At the DFT-PBE level, a sheet of BN (-2.4% uniaxial strain along a shortest lattice vector) (remark: without LO-TO splitting) shows an ω$_{max}$(Γ) of 1412 1/cm. According to SevenNet-0 (machine-learned potential), ordered W$_{0.5}$Mo$_{0.5}$O$_{3}$ in P4mm, tetragonal (remark: without LO-TO splitting) has an ω$_{max}$(Γ) of 923 1/cm. At the SevenNet-0 (machine-learned potential) level, PAsO$_{4}$ in Cmcm, orthorhombic (remark: without LO-TO splitting) shows an ω$_{max}$(Γ) of 1035 1/cm. At the PET-OMat-S+D3(BJ) (machine-learned potential) level, ordered InSe$_{0.5}$S$_{0.5}$ in P6$_{3}$mc, hexagonal (remark: without LO-TO splitting) shows an ω$_{max}$(Γ) of 269 1/cm. At the PET-OMat-S (machine-learned potential) level, WSiC$_{2}$ in P3m1, trigonal ((0001)-plane biaxial strain: +2.25%) (remark: without LO-TO splitting) shows an ω$_{max}$(Γ) of 714 1/cm. At the rigid-ion Morse (force field) level, ZrAl$_{2}$SrO$_{6}$ in R32, rhombohedral (remark: without LO-TO splitting) shows an ω$_{max}$(Γ) of 903 1/cm. At the CHGNet 0.3.0 (machine-learned potential) level, a 2D form of gallium telluride (lattice parameters set to GaSe values) (remark: without LO-TO splitting) shows an ω$_{max}$(Γ) of 176 1/cm. At the MACE-MPA-0 (machine-learned potential) level, TiZrSr$_{2}$O$_{6}$ in Fm-3m, cubic (lattice parameters set to Ba$_{2}$ZrTiO$_{6}$ values) (remark: without LO-TO splitting) shows an ω$_{max}$(Γ) of 744 1/cm. At the MACE-MPA-0+D3(BJ) (machine-learned potential) level, Na2TaNbO6 in R3 (remark: without LO-TO splitting) shows an ω$_{max}$(Γ) of 783 1/cm. At the SevenNet-l3i5 (machine-learned potential) level, AgZnNiPd in Cm, monoclinic (remark: without LO-TO splitting) shows an ω$_{max}$(Γ) of 222 1/cm. At the rVV10 level, PtZrS$_{4}$ in C2/m, monoclinic (remark: without LO-TO splitting) shows an ω$_{max}$(Γ) of 330 1/cm. When ZnO (P63mc) is measured, the highest zone-centre phonon is 552 cm⁻¹ (the silent B1 mode, at 10 K, by inelastic neutron scattering, on a single crystal). According to SCAN, B3 zinc oxide (remark: doubtful; without LO-TO splitting) has an ω$_{max}$(Γ) of 415 1/cm. At the DFT-PBEsol level, palladium monosilicide in P2$_{1}$3, cubic (remark: without LO-TO splitting) shows an ω$_{max}$(Γ) of 280 1/cm. According to DFT-PBEsol, Li$_{4}$OS in P-43m, cubic (remark: without LO-TO splitting) has an ω$_{max}$(Γ) of 713 1/cm. According to PET-MAD-S 1.6 (machine-learned potential), Mg3SnSe2Te2 in Pmmm (remark: without LO-TO splitting) has an ω$_{max}$(Γ) of 270 1/cm. Measurements on unstrained ZnGeN2 (Pna21) find a highest zone-centre phonon of 785.9 cm⁻¹ (single crystal, polarized micro-Raman). At the DFT-PBE level, ZnGeN2 in P3m1 (+2.4% uniaxial strain along [11-20]) (remark: without LO-TO splitting) shows an ω$_{max}$(Γ) of 736 1/cm.